## CoCu2In2 (space group No. 156), under an applied pressure of 8 GPa
DFT-PBEsol results
remark: without LO-TO splitting
highest phonon wavenumber at q = 0 (without LO–TO splitting): 254 cm⁻¹

## SrCdSn (space group No. 186)
hybrid DFT (HSE06) results
cell volume per atom: 29 A^3/atom

## SrMg2In2 (space group No. 139)
hybrid DFT (HSE06) results
cell volume per atom: 29 A^3/atom

## Na4SrAs2 (space group No. 166)
MACE-MPA-0 (machine-learned potential) results
lowest q = 0 optical phonon frequency ν_opt (minus sign if imaginary): 75.06 cm⁻¹

## NaScAg2Cl6 (space group R3), -0.75% biaxial strain in the (0001) plane
DFT (LDA) results
strain energy Es: 0.332 meV per atom
average in-plane stress (σxx + σyy)/2 (tensile > 0): -0.317 GPa

## BeInAlS4 (space group No. 82)
DFT (LDA) results
cell volume per atom: 20 A^3/atom

## Sc4La3BiO12 (space group No. 1), (001) plane strained biaxially by -1%
DFT (r2SCAN) results
cell length a: 5.686 Å
unit-cell parameter b: 5.690 Å
lattice constant c: 10.02 Å
density: 6.239 g/cc
average distance from each atom to its closest neighbor: 2.129 Å
d_min(O–first shell): 2.027 Å

## Ba2WO5 (space group No. 62), under uniaxial strain of +3% in the [001] direction
PET-MAD-S 1.6 (machine-learned potential) results
strain energy Es: 4.834 meV per atom
uniaxial stress (tension positive): 3.370 GPa

## HfGe2 (space group Fddd)
DFT (r2SCAN) results
density of states N(E) averaged over approximately EF ± 0.2 eV: 0.306 states/eV per atom

## 8H-silicon carbide (space group No. 186), under uniaxial strain of +3% in the [1-100] direction
DFT (r2SCAN) results
cell volume per atom: 11 A^3/atom
experiment: unstrained SiC (8-layer polytype, P63mc): volume = 10.34 Å³/atom (diffraction)

## La6BiAsO12 (space group No. 148)
DFT-PBEsol results
remark: doubtful: the cell and its end members may not have kept one structure
ΔH_mix relative to La3BiO6 (R-3) and La3AsO6 (R-3): -17.24 meV per atom

## PtPd2Au (space group No. 123)
DFT (r2SCAN) results
electron-phonon resistivity at 300 K: 7 μΩ-cm

## YCu4Zn2 (space group No. 139)
HSE03 results
density of states N(E) averaged over approximately EF ± 0.2 eV: 0.384 states/eV per atom

## PtPd2Cd (space group No. 123)
DFT (LDA) results
compression modulus: 206 GPa

## BaRuCdH6 (space group Cm)
DFT (r2SCAN) results
effective mass of electrons: 0.96 m0

## SnPt2S4Se2 (space group P3m1), +1.5% uniaxial strain along [1-100]
r2SCAN+D3(BJ) results
mean strain normal to the load axis: -0.639 %

## TiCuZnGa (space group No. 47)
r2SCAN+rVV10 results
density of states N(E) averaged over approximately EF ± 0.2 eV: 0.640 states/eV per atom
average Fermi velocity: 3.950 10⁵ m/s

## AlGaNb2O8 (space group No. 8)
DFT-PBEsol results
elastic Debye temperature θD: 562.1 K

## KLiPdCl6 (space group No. 149)
AM05 results
directional harmonic mean hole mass ⟨1/mh*⟩⁻¹: 4.421 m0

## CoAg2SnTe4 (space group I-42m)
hybrid DFT (HSE06) results
remark: not the ground state; doubtful: it includes the strain energy of another functional's geometry
ΔEf: -0.3 eV atom⁻¹

## ZrAgZn2 (space group No. 225)
DFT (LDA) results
lowest q = 0 optical phonon frequency ν_opt (minus sign if imaginary): 147.4 cm⁻¹

## κ-Co3AlC (space group No. 221)
DFT-PBEsol results
density: 7.199 g/cc
average distance from each atom to its closest neighbor: 1.992 Å
cell length a: 3.679 Å
average Al-site bond length (12 nearest neighbors): 2.601 Å

## Rb2TeBr4 (space group No. 139)
hybrid DFT (HSE06) results
remark: without LO-TO splitting
highest phonon wavenumber at q = 0 (without LO–TO splitting): 160 cm⁻¹

## tetragonal silicon disulfide, under uniaxial strain of +0.5% in the [100] direction
DFT (r2SCAN) results
lowest q = 0 optical phonon frequency ν_opt (minus sign if imaginary): 124.2 cm⁻¹